Simulation summary

Crystal & Space group & Case & Functional & Remark & Result & measured \\
\hline
tantalum vanadium iridium oxide TaVIr$_2$O$_8$ & Immm & ε$_{biax}$ = -0.5% in the (001) plane & DFT-r2SCAN & - & unit cell dimension a 6.154 angstrom; lattice constant b 6.414 angstrom; cell parameter along the c axis 6.514 angstrom; theoretical density 9.614 g cm⁻³; nearest-neighbor distance averaged over all atoms 1.963 angstrom; shortest Ir–X distance (X in the first shell) 1.985 angstrom & - \\
gallium mononitride & R3m & at 7.5 GPa & DFT-r2SCAN & without LO-TO splitting & highest phonon wavenumber at q = 0 (without LO–TO splitting) 754 cm^-1 & GaN (F-43m) at ambient pressure: highest zone-centre phonon = 552 cm⁻¹ \\
FeCo3Ga4 & P4/mmm & - & DFT-PBEsol & - & theoretical bandgap energy 0.0 eV & - \\
inverse Heusler Ti$_2$CoSi & - & - & DFT-HSE06 & doubtful & theoretical bandgap energy 0.8 eV & - \\